DFT results

antiperovskite Ba$_3$SnO (Pm-3m), +1.5% equibiaxial strain in (001) | r²SCANh+SOC | theoretical E$_{gap}$ 0.4 eV
Na$_3$MnO$_4$ (I-42m) | hybrid DFT (HSE06) | theoretical E$_{gap}$ 3.6 eV
V$_4$W (R-3m), under 4.5 GPa | PBEsol+DMFT | theoretical E$_{gap}$ 0.0 eV
rock-salt SrO, +2% equibiaxial strain in (110) | SCAN | theoretical E$_{gap}$ 3.7 eV [expt.: unstrained SrO (Fm-3m): band gap = 5.8 eV]
La$_2$Pd$_5$PtSi (Cm), constrained to the Y$_2$Pd$_5$PtSi lattice | vdW-DF-cx | theoretical E$_{gap}$ 0.0 eV
W$_5$Se$_2$ (I4/mmm) | GFN1-xTB (tight binding) (remark: doubtful: it relaxed to a cell whose proportions differ from the given one's by over 8%) | theoretical E$_{gap}$ 0.0 eV
B$_4$N$_3$As (Amm2) | hybrid DFT (HSE06) (remark: doubtful) | theoretical E$_{gap}$ 0.3 eV
hexagonal ZrO (P-62m), at 10 GPa | HSE12s | theoretical E$_{gap}$ 0.0 eV
Ba$_3$ZrTiRuO$_9$ (Amm2) | PBEsol+DMFT | theoretical E$_{gap}$ 0.0 eV
MnCo$_2$Ga$_3$ (P4/mmm) | rVV10 | theoretical E$_{gap}$ 0.0 eV
HfWMn4 (F-43m), +4.5% uniaxial strain along [111] | DFT (LDA) | theoretical E$_{gap}$ 0.0 eV
NbPtGe (Pnma) | DFT (PBEsol) | theoretical E$_{gap}$ 0.0 eV [expt.: band gap = 0 eV (metallic, no gap)]
4H-SnS$_2$ (P6$_3$mc), under uniaxial strain of +1% in the [11-20] direction | DFT (LDA) | theoretical E$_{gap}$ 1.1 eV [expt.: unstrained SnS2 (4-layer polytype, P63mc): band gap = 2.22 eV (optical absorption)]
Y$_3$ScGa$_2$Se$_6$ (Cm), (100) in-plane biaxial strain of +1.6%, no out-of-plane cell relaxation | DFT (r2SCAN) | theoretical E$_{gap}$ 0.0 eV
CS$_2$ (Cmce) | r²SCAN+D3(BJ) | theoretical E$_{gap}$ 3.2 eV
MgCl$_2$, nanosheet, biaxial strain ε$_∥$ = +1% | evGW0@r²SCAN (remark: doubtful) | theoretical E$_{gap}$ 10.3 eV
NaZnSb (P4/nmm) | DFT (PBEsol) | theoretical E$_{gap}$ 0.0 eV
C$_{14}$H$_{16}$N$_2$S$_6$ (P-1), under 4 GPa | HSE06+D3(BJ) | theoretical E$_{gap}$ 1.6 eV
InGa$_3$AsP$_3$ (Amm2) | DFT (PBEsol) | theoretical E$_{gap}$ 0.5 eV
NiPdSn$_2$S$_6$ (Cm), constrained to the PdPtSn$_2$S$_6$ lattice | hybrid DFT (HSE06) | theoretical E$_{gap}$ 1.9 eV
Ti$_6$CoPt (I4/mmm) | HSE03 | theoretical E$_{gap}$ 0.0 eV
AgCu$_2$PTe$_4$ (Aem2) | sX-LDA | theoretical E$_{gap}$ 0.0 eV
Mg$_2$Ni$_{10}$As$_3$P (C2) | WC | theoretical E$_{gap}$ 0.0 eV
Pd$_3$Sn (Fm-3m) | hybrid DFT (HSE06) | theoretical E$_{gap}$ 0.0 eV